| Compound | Symmetry | System | experiment | Functional | Remark | Result |
|---|---|---|---|---|---|---|
| rock-salt NbC | Fm-3m | -2.4% biaxial strain in the (001) plane | - | r2SCAN | - | N(E) within ~0.2 eV of EF 0.345 states/eV per atom; average Fermi velocity 8.490 10⁵ m/s; E_strained − E_unstrained 33.77 meV per atom; average in-plane stress (tensile positive) -20.73 GPa |
| monoclinic ordered Hf0.25Ti0.75Si | Pm | - | - | LDA | - | N(E) within ~0.2 eV of EF 0.304 states/eV per atom |
| β-quartz silicon dioxide | - | biaxial ε∥ = +1.2%, (10-10) plane | unstrained SiO2 (P42/mnm): optical gap = 8.75 eV (single crystal, 290 K, optical absorption threshold) | HSE06@PBE | - | calculated Eg (direct) 7.632 eV |
| trigonal Al6As3N2Sb | P3m1 | in the unit cell of Ga6N2As3Sb | - | LDA | doubtful: the result may have an error that comes from the set-up or the analysis | mean distance between the Al site and its first-shell neighbors 2.259 Å |
| orthorhombic NbS8VW2 | Pmm2 | - | - | rSCAN | - | calculated E_gap 0.00 eV |
| tetragonal O6PbRuSr2 | I4/m | - | - | PBE | - | formation energy -1.73 eV per atom |
| cubic ordered Cd0.5Mg0.5 | Pm-3m | - | - | PET-OMat-S (machine-learned potential) | - | elastic constant C11 34.77 GPa; elastic constant C12 42.92 GPa; elastic constant C44 21.32 GPa |
| hexagonal close-packed magnesium metal | - | - | - | PBE | - | basal-plane resistivity scaling figure of merit (ρ0λ) 9.928 10⁻¹⁶ Ω m²; c-axis resistivity–mean free path product 8.858 10⁻¹⁶ Ω m² |